Calculated properties

Q: What does the study of a defect (r2SCAN+rVV10, against HSE06's band edges, with one trapped carrier's self-interaction removed) give for $\mathrm{Na_{Cd}}$ in BeCd$_3$Se$_4$ (P$\bar{4}$3m)?
A: The defect formation enthalpy at mid-gap E$_F$ under the growth conditions most favourable to the defect is 0.53 eV.

Task: estimate the r2SCAN meta-GGA result for orthorhombic RhHoO$_3$ (remark: 4f levels left out).
Answer: theoretical smallest direct gap 1.26 eV

Q: What does r2SCAN meta-GGA give for IrO$_2$ (iridium oxide) (Pa$\bar{3}$)?
A: The resistivity–mean free path product is 14.8 10⁻¹⁶ Ω m², the (ρλ)_min (best transport axis) is 14.8 10⁻¹⁶ Ω m², the highest ρλ among the transport axes is 14.8 10⁻¹⁶ Ω m² and the current spin polarization (I$_{maj}$ − I$_{min}$)/(I$_{maj}$ + I$_{min}$) is -4 %.

Task: estimate the r2SCAN meta-GGA result for PtNi$_2$Si$_4$(510) surface (C2/m) (nonmagnetic calculation).
Answer: surface formation energy 1.65 J m⁻²

Task: estimate the r2SCAN meta-GGA result for Hf8C2O (C2/m).
Answer: bulk modulus B$_0$ 154 GPa

Q: What does r2SCAN+U give for FeBa$_3$SbO$_7$ (Cmcm)?
A: The formation energy per atom is -2.54 eV per atom.

Q: What does RPBE give for ZnCu$_2$Ce$_2$(110) surface (C2/m) (slab: large)?
A: The H adsorption energy (RPBE) is -0.444 eV.

Task: estimate the r2SCAN meta-GGA result for Fe$_2$YB$_2$ (I4/mmm).
Answer: shear modulus G 86 GPa and elastic modulus (E) 215 GPa

Task: estimate the r2SCAN meta-GGA result for the (101) surface of NaTbO2 (I41/amd).
Answer: surface formation energy 0.87 J m⁻²

Q: What does r2SCAN meta-GGA give for the (112) surface of LaFe2AsN (Cmcm)?
A: The electron work function is 3.42 eV.

Task: estimate the r2SCAN meta-GGA result for ZnPd$_3$Hf$_2$ (P4mm).
Answer: formation energy per atom -0.73 eV per atom

Q: What does r2SCAN+rVV10 give for Cs2AgTaTe4 (Fddd)?
A: The V/N is 40.4 Å³ per atom.

Q: What does HSE06 hybrid DFT give for tetradymite-type Sb2Te2Se (R-3m)?
A: The theoretical smallest direct gap is 0.35 eV.
In experiments on it, the band gap is 0.34 eV (296 K, optical transmission).

Task: estimate the PBE0 result for Sr2Hf7O16 (R-3).
Answer: formation energy per atom -3.58 eV per atom

Task: estimate the r2SCAN meta-GGA result for Sc3SeS2 (Immm).
Answer: bulk modulus B$_0$ 99 GPa

Task: estimate the r2SCAN+rVV10 result for In$_2$Pt$_3$Sb (Cmcm).
Answer: formation energy per atom -0.59 eV per atom

Q: What does r2SCAN meta-GGA give for Zn$_4$NaAs$_3$ (R$\bar{3}$m)?
A: The formation energy per atom is -0.36 eV per atom.

Q: What does DD-RSH-CAM give for CaF2 (Fm-3m)?
A: The theoretical band gap E$_g$ is 13.41 eV.
Experimentally, it has a band gap of 12.1 eV.

Task: estimate the r2SCAN meta-GGA result for Tl$_2$PdSr(170) surface (Cmcm).
Answer: electron work function 3.21 eV

Q: What does r2SCAN, against HSE06's band edges give for $\mathrm{H_{i}}$ in Ag$_2$GeS$_3$ (Cmc2$_1$)?
A: The defect donor level below the conduction band edge is 0.40 eV, the deepest defect transition level, from the nearer of the VBM and CBM is 0.40 eV, the acceptor ionization energy is 1.23 eV and the formation energy of interstitial H⁺ with the Fermi level at the valence band maximum is 0.25 eV.

Q: What does r2SCAN+U+rVV10 give for WTiCa$_2$O$_6$(001) surface (P2$_1$/c)?
A: The surface formation energy is 1.52 J m⁻².

Q: What does r2SCAN meta-GGA give for MgPdAl (Imma)?
A: The formation energy per atom is -0.65 eV per atom.

Task: estimate the r2SCAN meta-GGA result for keithconnite (Pd$_{20}$Te$_7$) (remark: −1.47 eV on another face).
Answer: DFT-r2SCAN CO adsorption energy -1.84 eV

Task: estimate the DD-RSH-CAM with spin-orbit coupling result for Na2CuTaSe4 (P-42m).
Answer: theoretical excess of the smallest direct bandgap over the fundamental bandgap at the DD-RSH-CAM level 0.07 eV

Q: What does r2SCAN meta-GGA give for ZnPt$_2$Hf (Pmmn)?
A: The magnetic moment per atom is 0.00 μ_B/atom.

Task: estimate the vdW-DF-cx result for Ta$_2$Se (P$\bar{3}$m1).
Answer: depth of the highest occupied state below the vacuum level in an isolated layer 5.18 eV, work function difference ΔΦ between the two faces of a free-standing layer 0.00 eV, theoretical band gap increase from bulk to freestanding monolayer 0.00 eV, 2D magnetization M$_{2D}$ of a freestanding layer 0 μB per nm² and layer exfoliation energy 28.3 meV/Å²

Q: What does r2SCAN meta-GGA give for Fe$_2$GdGeC (Cmcm)?
A: The density ρ is 8.15 g/cm³, the ΔE vs. competing phases is 32 meV/atom, the cohesive energy E$_c$ is 5.31 eV per atom and the total DOS at the Fermi energy is 0.28 per eV per atom.

Task: estimate the r2SCAN meta-GGA result for AlY$_2$S(010) surface (Cmcm).
Answer: surface formation energy 0.77 J m⁻²

Task: estimate the r2SCAN+U result for Ca3FeAlSi3O12 (Ia-3).
Answer: density ρ 3.72 g/cm³ and ΔE vs. competing phases 3 meV/atom

Q: What does r2SCAN meta-GGA give for SnZr$_2$Y (Cmcm)?
A: The shear modulus G is 29 GPa and the elastic modulus (E) is 77 GPa.

Task: estimate the r2SCAN+rVV10 result for Tc$_3$K$_2$S$_6$ (C2/c).
Answer: formation energy per atom -1.00 eV per atom

Task: estimate the r2SCAN meta-GGA result for RuIr7 (Fm-3m).
Answer: formation energy per atom -0.03 eV per atom